Au2SiSe3 [Cc]
functional: DFT-LDA
hole conductivity effective mass (directional harmonic mean): 0.524 mₑ

PbZn3Se3Te [R3m]
functional: DFT-LDA
volume: 26 Å³/atom

GaAl5P5As [Cm]
functional: DFT (PBEsol)
volume: 21 Å³/atom

delafossite AgAlO2 [R-3m], (0001) plane strained biaxially by +1%
functional: hybrid DFT (HSE06)
calculated minimum direct band gap: 4.214 eV

Ba3Au2Zn2As4 (barium gold zinc arsenide) [P-3m1]
functional: SevenNet-l3i5 (machine-learned potential)
compression modulus: 49 GPa

MgO (magnesium oxide) [R-3m]
functional: DFT (r2SCAN)
remark: without LO-TO splitting
top zone-centre optical mode: 711 1/cm
measured: MgO (rocksalt, Fm-3m): highest zone-centre phonon 396 cm⁻¹ (single crystal, 300 K, infrared spectroscopic ellipsometry)

intermetallic CaMgIn [I4/mmm]
functional: PET-OMat-S (machine-learned potential)
compression modulus: 32 GPa

Y2ScInN4 (yttrium scandium indium nitride) [Cmmm], (001) plane strained biaxially by -1.2%
functional: PBE0
calculated minimum direct band gap: 2.567 eV

BiSI [P21/m]
functional: DD-RSH-CAM
calculated minimum direct band gap: 2.726 eV
measured: BiSI (Pnma): smallest direct gap 1.63 eV (room-temperature photoluminescence peak)

Ga3Al2N4As [R3m]
functional: DFT (r2SCAN)
formation energy per atom: -0.8 eV atom⁻¹

ZrTiNbN3 [I4mm]
functional: DFT (PBEsol)
remark: doubtful: it relaxed to a cell whose proportions differ from the given one's by over 8%
D(E) averaged from about 0.4 eV below to about 0.4 eV above EF: 0.438 states/eV per atom

PbSn2S2Se [Cmc21]
functional: DFT (r2SCAN)
hole conductivity effective mass (directional harmonic mean): 0.368 mₑ

intermetallic La2AlCd [P4/mmm]
functional: hybrid DFT (HSE06)
lowest optical-branch frequency at the BZ center (negative for an imaginary mode): 77.82 1/cm

CaLi4P2 (calcium lithium phosphide) [R-3m]
functional: r2SCAN+SOC
hole conductivity effective mass (directional harmonic mean): 0.441 mₑ

intermetallic ZrAgIn2 [P4/mmm]
functional: DFT-LDA
remark: without LO-TO splitting
top zone-centre optical mode: 205 1/cm

CuHg2BS4 [I-4]
functional: DFT (PBEsol)
formation energy per atom: -0.3 eV atom⁻¹

In2Al2PAs3 [P-4m2], -1% biaxial strain in the (110) plane
functional: DFT (r2SCAN)
volume: 25 Å³/atom

BaGaAlSe4 (barium gallium aluminum selenide) [P4/nbm]
functional: r2SCAN+rVV10
formation energy per atom: -1.4 eV atom⁻¹

PbSn2ZnTe4 (lead tin zinc telluride) [C2/m]
functional: DFT (PBEsol)
D(E) averaged from about 0.2 eV below to about 0.2 eV above EF: 0.190 states/eV per atom

Mg2GeSiN4 [I-4]
functional: MACE-MPA-0+D3(BJ) (machine-learned potential)
compression modulus: 166 GPa

B3N2As [C222]
functional: PET-MAD-S 1.6 (machine-learned potential)
remark: without LO-TO splitting
top zone-centre optical mode: 1055 1/cm

BaSrMgTe3 [Cmcm]
functional: DFT (PBEsol)
lowest optical-branch frequency at the BZ center (negative for an imaginary mode): 22.05 1/cm
orientationally averaged electronic relative permittivity εr,∞: 6.513
directionally averaged long-wavelength refractive index: 2.552

TiAs2S6 [R3], +1.5% biaxial strain in the (0001) plane, other dimensions held
functional: PET-OMAD-S+D3(BJ) (machine-learned potential)
lowest optical-branch frequency at the BZ center (negative for an imaginary mode): 72.02 1/cm

La2YFe3Si6 (lanthanum yttrium iron silicide) [C2/m], +2.25% shear, axes [100] and [010]
functional: DFT (r2SCAN)
D(E) averaged from about 0.4 eV below to about 0.4 eV above EF: 0.702 states/eV per atom
strain energy per atom: 1.745 meV/atom
shear component of the stress tensor: 1.450 GPa